| Crystal | Space group | Case | lab value | Functional | Result |
|---|---|---|---|---|---|
| IrO3 | Im-3 | - | - | r2SCAN | average volume per atom 11.5 Å3/atom |
| MnFeAl₄ | No. 123 | - | - | r2SCAN | modulus of rigidity 91 GPa; elastic modulus (E) 216 GPa |
| HfTi2WC4 | P63/mmc | (10-10) surface | - | r2SCAN | surface energy σ 2.49 J/m² |
| YSc₂Ge₆SbTe₁₂(011) | No. 12 | - | - | r2SCAN+rVV10 | surface energy σ 0.48 J/m² |
| Sr₁₂Ca₄BiAs₃Te₁₀ | No. 166 | - | - | r2SCAN+rVV10 | bulk modulus B_0 37 GPa |
| AgTiTe₂ | No. 164 | - | - | r2SCAN | average volume per atom 24.9 Å3/atom |
| Mn₄AlB₅ | No. 63 | - | - | r2SCAN | E_f -0.35 eV atom⁻¹ |
| CaAu(BF₄)F₆ | No. 148 | - | - | r2SCAN+rVV10 | average volume per atom 12.6 Å3/atom |
| Ba₆Ga₁₂O₂₃(O₂) | No. 5 | - | - | r2SCAN | mass per unit volume 5.09 g/cm³; formation energy ΔE_cp relative to the most competing phases 28 meV/atom; cohesive energy (E_coh) 5.10 eV atom⁻¹ |
| Mn₂(TeO₃)₃ | No. 19 | - | - | r2SCAN | calculated band gap 0.55 eV |
| CdF2·2H2O | C2221 | - | - | HSE06 | calculated band gap 5.73 eV |
| SnAs₂ | No. 58 | - | - | r2SCAN | average volume per atom 25.0 Å3/atom |
| CsPaO3 | Pm-3m | - | - | r2SCAN+rVV10 | modulus of rigidity 74 GPa; elastic modulus (E) 191 GPa |
| CaInGaO₄ | No. 62 | - | - | r2SCAN | modulus of rigidity 52 GPa; elastic modulus (E) 135 GPa |
| Ge2NbOF7 | Pc | - | - | r2SCAN+rVV10 | modulus of rigidity 16 GPa; elastic modulus (E) 39 GPa |
| trigonal Te | No. 152 | - | band gap = 0.32 eV (298 K), band gap = 0.34 eV (at 10 K, by optical absorption, on a single crystal) | HSE06 | calculated minimum direct energy gap 0.63 eV; calculated E_g (with SOC) 0.38 eV |
| Fe₂AlGe | No. 225 | - | - | r2SCAN | average volume per atom 11.7 Å3/atom |
| ZrVSi(001) | No. 129 | - | - | PBEsol | surface energy σ 2.21 J/m² |
| LiH₂AsO₄ | No. 5 | - | - | HSE06 | calculated minimum direct energy gap 6.45 eV |
| Li₈TlPb₂BiO₁₂ | No. 3 | - | - | G0W0 with spin-orbit coupling | calculated band gap 2.40 eV |
| GaSiS | No. 166 | - | - | r2SCAN+rVV10 | magnetic moment 0.00 μB per atom |
| Co₄Ge₃As | No. 31 | - | - | r2SCAN | average volume per atom 13.0 Å3/atom |
| KAl(CN2)2 | P-4n2 | - | - | HSE06 | calculated minimum direct energy gap 4.93 eV |
| TiNb3In10 | Amm2 | - | - | r2SCAN | average volume per atom 21.6 Å3/atom |